| compound | symmetry | system | experimental value | functional | remark | highest-frequency Γ mode without LO–TO splitting [cm^-1] |
|---|---|---|---|---|---|---|
| ZnSb2Te | R3m | - | - | rVV10 | without LO-TO splitting | 187 |
| WSe3 | Im-3 | -3% biaxial strain in the (001) plane, other dimensions held | - | DFT-PBEsol | without LO-TO splitting | 298 |
| SrRh2B2N | I4/mmm | at 5 gigapascals | - | DFT-PBEsol | without LO-TO splitting | 1226 |
| KMg4SbBi2 | P4/mmm | under uniaxial strain of +2.4% in the [001] direction, other dimensions fixed | - | PBEsol+D3(BJ) | without LO-TO splitting | 272 |
| RuO4 | I-42m | at 6 GPa | - | optB88-vdW | without LO-TO splitting | 943 |
| Ga4SiO4 | I-4 | - | - | DFT-PBEsol | without LO-TO splitting | 545 |
| HfAl5 intermetallic | Cmmm | uniaxial strain ∥ [001]: -1% | - | PET-OMat-S (machine-learned potential) | without LO-TO splitting | 307 |
| SbAsN6 | R3 | +0.5% uniaxial strain along [11-20] | - | DFT-r2SCAN | without LO-TO splitting | 892 |
| CrFe2Rh intermetallic | I4/mmm | - | - | DFT-PBEsol | doubtful; without LO-TO splitting | 263 |
| Al3GaPAs3 | R3m | - | - | DFT-PBEsol | without LO-TO splitting | 432 |
| Cs2LiScCl6 | Fm-3m | at 1 GPa | - | DFT-PBEsol | without LO-TO splitting | 308 |
| Co2SbAsO2 | P21 | - | - | DFT-HSE06 | without LO-TO splitting | 589 |
| Zn2SSe | P-4m2 | - | - | MACE-MPA-0 (machine-learned potential) | without LO-TO splitting | 297 |
| SnSi3 | R-3m | - | - | DFT-PBEsol | without LO-TO splitting | 475 |
| Ti2NbGa | Fm-3m | - | - | DFT-PBEsol | without LO-TO splitting | 250 |
| gallium aluminum antimonide GaAl2Sb3 | Imm2 | - | - | PET-OMAD-S (machine-learned potential) | without LO-TO splitting | 313 |
| epsilon-indium monoselenide | P-6m2 | under uniaxial strain of +1.5% in the [11-20] direction, other dimensions fixed | unstrained InSe (P-6m2): highest zone-centre phonon 226 cm⁻¹ (Raman scattering) | MACE-MPA-0+D3(BJ) (machine-learned potential) | without LO-TO splitting | 219 |
| indium bismuth selenide In2BiSe | R-3m | - | - | DFT-PBEsol | without LO-TO splitting | 117 |
| molybdenum tungsten titanium silicide Mo2WTiSi4 | Pmm2 | - | - | DFT-PBEsol | without LO-TO splitting | 435 |
| hafnium cobalt silicide Hf4CoSi | I422 | - | - | DFT-PBEsol | without LO-TO splitting | 356 |
| Nb2Ru | P4/mmm | - | - | DFT-HSE06 | without LO-TO splitting | 264 |
| gallium aluminum nitride GaAlN2 | Cm | - | - | DFT-PBEsol | without LO-TO splitting | 703 |
| Ca2H3Br | P-3m1 | - | - | BLYP | without LO-TO splitting | 1020 |
| cobalt palladium nickel nitride CoPdNi2N | P4/mmm | - | - | DFT-PBEsol | without LO-TO splitting | 590 |
| Hf2IClBr4 | Pm | - | - | rVV10 | without LO-TO splitting | 276 |
| Ag2CdSiSe4 | I-42m | uniaxial strain ∥ [001]: -1% | - | DFT-PBEsol | without LO-TO splitting | 398 |
| hafnium titanium sulfide HfTi4S10 | C2/m | ε_biax = -1.6% in the (001) plane | - | rVV10 | without LO-TO splitting | 356 |
| MgSnTe2 | R-3m | at 1 GPa | - | DFT-r2SCAN | without LO-TO splitting | 254 |
| In2Ga2AsP2Sb | P2 | ε_biax = +1% in the (100) plane | - | DFT-r2SCAN | without LO-TO splitting | 309 |
| Hg3SSe2 | I-4m2 | lattice fixed to that of Cd3SSe2 | - | PET-OMat-S (machine-learned potential) | without LO-TO splitting | 222 |
| Na2MgI4 | I4/mmm | - | - | BLYP | without LO-TO splitting | 198 |
| Nb2Pd intermetallic | P4/nmm | - | - | DFT-HSE06 | without LO-TO splitting | 250 |